elemental silver (Ag), under 12 GPa by r²SCAN => DOS within ~0.2 eV of EF 0.242 states/eV per atom, average band velocity magnitude at EF 15.19 10⁵ m/s
MoTiTe4 (P4/mmm), -0.75% biaxial strain in the (001) plane by WC => DOS within ~0.2 eV of EF 1.141 states/eV per atom, electron spin polarization in an energy window around EF 1.56 %, highest spin moment of any atom 1.225 μB
tetragonal NaLaRu2O6 (I-42m), (001) plane strained biaxially by +1.6% by PBE (remark: doubtful) => DOS within ~0.2 eV of EF 0.480 states/eV per atom, electron spin polarization in an energy window around EF -47.78 %
tetragonal GaAlP2 (P-4m2), lattice parameters set to GaAlAs2 values by PET-OMAD-S+D3(BJ) (machine-learned potential) => second-order elastic constant C44 52.22 GPa
Na2TaNbO6 (P4/mmm) by PBEsol => lowest q = 0 optical phonon frequency ν_opt (minus sign if imaginary) -148.1 cm-1, one-third of the trace of the high-frequency dielectric tensor 5.698, orientationally averaged refractive index in the long-wavelength limit 2.387, linear birefringence (e-ray index minus o-ray index) -0.002
trigonal VMn2 (P-3m1) by RPBE (remark: doubtful: it includes the strain energy of another functional's geometry) => formation energy from the elements 0.20 eV per atom
rhombohedral CrFeO3 (R3c) by PBE (remark: doubtful) => hole effective mass (harmonic mean over directions) 2.383 m_0
tetragonal NaMnAs (P4/nmm), (110) plane strained biaxially by +1.2% by PBE => magnetization M 0.00 μB/atom
hexagonal Nb3Te4 (P63/m), (0001) plane strained biaxially by +0.5% by PBE => DOS within ~0.4 eV of EF 0.432 states/eV per atom, energy relative to the unstrained structure 0.151 meV atom⁻¹, half-trace of the in-plane stress tensor (compression negative) 0.415 GPa
TiMo2PtS8 (P3m1), +2% biaxial strain in the (0001) plane by optB88-vdW => DOS within ~0.4 eV of EF 0.317 states/eV per atom
merenskyite (palladium ditelluride), under 3 GPa by PW91 => atomic volume 24.2 Å³ per atom [lab value: PdTe2 (P-3m1) at ambient pressure: volume = 23.90 Å³/atom (113 K, diffraction)]
NiAs-type PtSn (P63/mmc) by PBEsol => DOS within ~0.2 eV of EF 0.393 states/eV per atom, average band velocity magnitude at EF 9.212 10⁵ m/s
SnSi5 (P3m1) by PBE => GH 48.08 GPa, E_VRH 118.5 GPa, second-order elastic constant C11 140.0 GPa, second-order elastic constant C12 44.91 GPa, second-order elastic constant C13 33.30 GPa, second-order elastic constant C33 163.0 GPa
MoRe (Cmm2) by PET-OMAD-S (machine-learned potential) (remark: without LO-TO splitting) => highest Γ-point phonon frequency 237 cm-1
monoclinic HfWMo2N4 (C2/m), under biaxial strain of +3% in the (001) plane, other dimensions fixed by AM05 => DOS within ~0.2 eV of EF 0.379 states/eV per atom
alpha-PbF2 (Pnma) by PBEsol (remark: without LO-TO splitting) => highest Γ-point phonon frequency 349 cm-1 [lab value: PbF2 (Fm-3m): highest zone-centre phonon = 257 cm⁻¹ (300 K, Raman scattering)]
trigonal TaSi3C4 (P3m1), +0.8% axial strain in the [11-20] direction by GFN1-xTB (tight binding) => DOS within ~0.4 eV of EF 0.262 states/eV per atom
tetragonal Pb2MnCdO4 (P4/mmm) by PBE => density 8.119 g/cm³, mean nearest-neighbor separation 2.198 Å, a-axis length 3.789 Å, lattice parameter c 9.199 Å, ⟨d⟩ from the Cd site to its 2 NNs 2.656 Å
tetragonal GaAlN2 (P4/mmm) by PW91 => calculated bandgap energy 0.95 eV
beta-silicon carbide by PET-OMAD-S+D3(BJ) (machine-learned potential) => atomic volume 10.2 Å³ per atom [lab value: volume = 10.35 Å³/atom (diffraction)]
tetragonal TiPt2Pd (P4mm), lattice parameters set to TiCo2Pd values by PBE => average band velocity magnitude at EF 3.992 10⁵ m/s, electron spin polarization in an energy window around EF 5.78 %
rhombohedral ScZnInO4 (R3m), +1.5% shear, axes [0001] and [1-100] by LDA => hole effective mass (harmonic mean over directions) 1.846 m_0, energy relative to the unstrained structure 0.462 meV atom⁻¹, shear stress τ 0.802 GPa
rhombohedral Zr3Mo3GaSn (R3), under 12 GPa by PBEsol => atomic volume 16.8 Å³ per atom
monoclinic HfRu2NiSi4 (Pm), +1% axial strain in the [001] direction by r²SCAN => a-axis length 5.990 Å, unit-cell edge length b 3.068 Å, lattice parameter c 6.250 Å, density 7.979 g/cm³, mean nearest-neighbor separation 2.358 Å, shortest bond length from Ru to its first coordination sphere 2.436 Å
Sr2TiMnO6 (P4/mmm), +2% uniaxial strain along [100] by LDA (remark: not the ground state) => magnetization M 0.30 μB/atom
Mo2SSe3, 2D form, uniaxial Δa/a0 = +3%, with a the shortest lattice vector by vdW-DF-cx => calculated smallest valence-to-conduction band gap at the same k-point 1.494 eV
InGa4AsSb4 (R3m), +2% biaxial strain in the (0001) plane by PBEsol => atomic volume 29.4 Å³ per atom
cubic vanadium monoxide by LDA => density of states at the Fermi level 1.084 states/eV per atom, average band velocity magnitude at EF 4.741 10⁵ m/s
CaH2O2, sheet, -1.5% biaxial strain in its plane by r²SCAN => lowest q = 0 optical phonon frequency ν_opt (minus sign if imaginary) 251.1 cm-1
LiCuS2 (Pnnm), -4.5% biaxial strain in the (010) plane by PBEsol => energy relative to the unstrained structure 23.33 meV atom⁻¹, half-trace of the in-plane stress tensor (compression negative) -5.303 GPa
wurtzite lithium bromide by PBEsol (remark: without LO-TO splitting) => highest Γ-point phonon frequency 335 cm-1 [lab value: LiBr (Fm-3m): highest zone-centre phonon = 170 cm⁻¹ (film, far-infrared transmission)]
tetragonal Pr2Ni2Cd (P4/mbm) by PBE => a-axis length 7.517 Å, lattice parameter c 3.903 Å [lab value: a = 7.529, c = 3.809 Å (single crystal, single-crystal X-ray diffraction)]